We ran r²SCAN on the neutral point defect V_Ti in strontium titanium oxide SrTiO3 (R-3c, rhombohedral) (40-atom cell) and found that its average nearest-neighbor outward relaxation at the defect site is 0.080 Å and its maximum atomic displacement in the host lattice is 0.117 Å.

When intermetallic TiMo4 (R-3m, rhombohedral) is calculated with r²SCAN, the lattice parameter along the a axis is 4.442 Å and the c-axis length is 13.70 Å.

When the CdGaSbSe (11-20) surface (R3m, rhombohedral) (10.8 Å film) is calculated with HISS+SOC, the computed lowest direct bandgap is 1.855 eV.

When CuAlS2 (P-4m2) is calculated with HSE06, the computed widest DOS gap near the Fermi level EF is 2.760 eV and the computed ε(lowest unoccupied) − ε(highest occupied) is 2.760 eV. When CuAlS2 (chalcopyrite, I-42d) is measured, the band gap is 3.49 eV (direct).

We ran rev-vdW-DF2 on ordered WS1.5Se0.5 (Cm, monoclinic) and found that its cell volume per atom is 18.7 Å³/atom.

We ran AM05 on the (10-10) surface plane of magnesium cadmium zinc sulfide MgCd2Zn3S6 (P31m, trigonal) (5.9 Å film) and found that its electron affinity χ is 3.43 eV.

When the intermetallic Nb2Mo3 (0001) surface (R-3m, rhombohedral) (9.2 Å film) is calculated with r2SCAN+rVV10, the γ_surf is 3.76 J/m2.

When SrCa2Zn8Ga (R-3m) is calculated with PET-OMat-S (machine-learned potential), the elastic stiffness constant C44 is 26.63 GPa, the highest zone-center phonon frequency of the computed cell is 194.3 cm-1, the ΔH_mix relative to SrCa2Zn9 (R-3m) and SrCa2Ga9 (R-3m) is -1.190 meV per atom, the Poisson's ratio (Hill) is 0.300, the isotropic aggregate VP is 3.786 km s⁻¹ and the S-wave velocity of the polycrystalline material is 2.025 km s⁻¹.

We ran HSE06 on the neutral point defect v_Nb in intermetallic TiNbV (P4/nmm, tetragonal) (24-atom cell) and found that its mean density of states in a window of roughly ±0.4 eV centred on EF is 1.032 states/eV per atom.

When Ga3PSb2 (P3m1, trigonal) is calculated with PBEsol, the lattice parameter along the a axis is 4.170 Å and the c-axis length is 10.23 Å.

We ran PBEsol on NaAgGaBO4 (I-4, tetragonal) and found that its cell volume per atom is 10.9 Å³/atom.

When Sc2MgS4 thiospinel is calculated with PBEsol, the cell volume per atom is 21.1 Å³/atom. In experiments on Sc2MgS4 (Fd-3m), the volume is 21.43 Å³/atom (diffraction).

When the neutral point defect Te_Zn in zinc telluride ZnTe (P-3m1, trigonal) (36-atom cell, Zn-rich) is calculated with TM (remark: doubtful: it includes the strain energy of another functional's geometry), the defect formation energy is 2.82 eV.

When the (110) surface plane of lanthanum indium germanide La3InGe (Fmmm, orthorhombic) (8.7 Å film) is calculated with PBEsol, the mean density of states in a window of roughly ±0.2 eV centred on EF is 1.094 states/eV per atom.

We ran HSE06 on the neutral point defect I_Hg in KHgC2N2I (Cmcm, orthorhombic) (28-atom cell) and found that its computed ε(lowest unoccupied) − ε(highest occupied) is 0.000 eV.

When ordered Ga0.75Al0.25As (P3m1, trigonal) is calculated with SevenNet-0 (machine-learned potential), the cell volume per atom is 23.8 Å³/atom.

When the neutral point defect V_O (site 2 of 3) in LaFe3B4O12 (R32, rhombohedral) (40-atom cell, from the pure elements) is calculated with HSE06 (remark: not the ground state; doubtful: it includes the strain energy of another functional's geometry), the defect formation energy is 4.65 eV.

When Hg3ZrSe2Br6 (P2_1/c, monoclinic) is calculated with r²SCAN, the lattice parameter along the a axis is 7.087 Å, the cell parameter along the b axis is 7.717 Å, the c-axis length is 13.67 Å and the angle between the a and c axes of the conventional cell is 91.44 °. Measurements on Hg3ZrSe2Br6 (P21/c) find a = 7.02, c = 13.51 Å (diffraction, on the paper's own axes).

We ran HSE06 on the (100) surface of Ba2SnBi2 (P4/mbm) (21.0 Å film) (remark: doubtful: it includes the strain energy of another functional's geometry) and found that its γ_surf is 0.28 J/m2.

When the GaAl2N2P (11-20) surface (P3m1, trigonal) (10.0 Å film) is calculated with HISS, the electron affinity χ is 3.58 eV.

When the francium manganese bromide FrMnBr3 (P6_3/mmc, hexagonal) is calculated with LDA+U (remark: not the ground state), the cell volume per atom is 30.6 Å³/atom.

When the point defect W_Ti in titanium silicide Ti2Si3 (P6_3/mmc, hexagonal) (1 in 16) is calculated with mBEEF (remark: doubtful: it includes the strain energy of another functional's geometry), the ΔE_sub is 1.54 eV.

We ran PBEsol on the (100) surface plane of scandium zirconium sulfide ScZrS (P4/nmm, tetragonal) (5.4 Å film) and found that its mean density of states in a window of roughly ±0.2 eV centred on EF is 0.877 states/eV per atom.

We ran r²SCAN on the point defect Br_Se (next to 1 Ga and 3 Zn) in silver zinc gallium selenide AgZn2GaSe4 (Pm, monoclinic) (1 in 16) and found that its computed ε(lowest unoccupied) − ε(highest occupied) is 0.000 eV.

We ran PBEsol+DMFT on the intermetallic FeCoPdNi (110) surface (P4mm, tetragonal) (3.6 Å film) and found that its largest long-lived d-shell local moment in the paramagnetic state is 2.831 Bohr magnetons and its largest instantaneous d-shell moment m_inst is 2.956 Bohr magnetons.

When the zirconium boride Zr2B (C2/m, monoclinic) is calculated with HSE06, the compression modulus is 133 GPa.

We ran PET-MAD-S 1.6 (machine-learned potential) on the intermetallic TaRuCu2 (100) surface (I4/mmm, tetragonal) (3.6 Å film) and found that its γ_surf is 2.21 J/m2.

When NbCl3Br (C2/m, monoclinic) is calculated with LDA (remark: doubtful), the orientationally averaged effective hole mass (harmonic average) is 6.512 m_0.

We ran BEEF-vdW on the neutral point defect V_Ni in Ta2FeIr2NiZn2 (P-4m2, tetragonal) (32-atom cell, from the pure elements) (remark: doubtful: it includes the strain energy of another functional's geometry) and found that its defect formation energy is 1.57 eV.

We ran PBEsol on the (11-20) surface of Ta3Se4 (P63/m) (10.0 Å film) and found that its E_vac − EF is 4.52 eV.

When the neutral point defect V_Si (site 3 of 3) in WTiSi3C5 (P3m1, trigonal) (40-atom cell) is calculated with r2SCAN+SOC, the mean density of states in a window of roughly ±0.4 eV centred on EF is 0.262 states/eV per atom.

We ran optPBE-vdW on the neutral point defect Sc_Zn in intermetallic ScAg2Zn (P4mm, tetragonal) (32-atom cell, from the pure elements) (remark: doubtful: it includes the strain energy of another functional's geometry) and found that its defect formation energy is 0.45 eV.